At the optB88-vdW level, a lithium atom occupying a gallium lattice site in BaZnGa (P-6m2) (site fraction 1/8) (remark: doubtful: it includes the strain energy of another functional's geometry) shows an energy of substitution of 0.70 eV.
Experiment gives BiTaO4 (P-1) a band gap of 3.06 eV (powder, UV-vis diffuse reflectance). According to DD-RSH-CAM, bismuth tantalate (P-1) has a computed width of the largest electronic gap close to EF of 4.950 eV and a computed ε(lowest unoccupied) − ε(highest occupied) of 4.950 eV.
At the HSE12s level, a neutral Ge-on-Mn antisite in orthorhombic MnNiGe (Pnma) (24-atom cell) shows a DOS near EF (about ±0.4 eV) of 0.329 states/eV per atom, a DOS spin polarization near EF of -8.27 %, a M_tot per cell of 26.72 Bohr magnetons and a max. atomic spin moment ms of 4.237 Bohr magnetons.
According to r2SCAN, a hafnium atom occupying a bismuth lattice site in pyroxene-type BiGaO3 (site fraction 1/8) has a computed width of the largest electronic gap close to EF of 1.375 eV and a computed ε(lowest unoccupied) − ε(highest occupied) of 0.617 eV.
At the PET-OMat-S (machine-learned potential) level, V6Ni3Pt (Amm2) shows a Debye temperature derived from elastic moduli of 313.5 K.
According to WC, Y2CuAgSe4 (Pm) has a directionally averaged hole effective mass (harmonic mean) of 0.374 m_e.
According to r2SCAN, Mn3FeC4 (Pmm2) has a ΔEf of 0.28 eV per atom.
According to PBEsol, In2AlSb3 (Pmmn) has a DOS near EF (about ±0.4 eV) of 0.365 states/eV per atom.
According to SevenNet-0 (machine-learned potential), a zirconium atom occupying a niobium lattice site (8-fold site) in Nb4Mo3Cr (P4/mmm) (site fraction 1/16) has an energy of substitution of 0.32 eV.
At the PBEsol level, Ca3HfZr2N6 (C2/m) shows a ΔEf of -1.68 eV per atom.
According to PBEsol, a neutral aluminum vacancy in Hf2Cr3Al (R-3m) (pure-element reservoirs, 24-atom supercell) has an E_form of 3.63 eV.
At the optB86b-vdW level, PtNb2S4Se2 (C2/m) shows a computed Eg of 0.00 eV.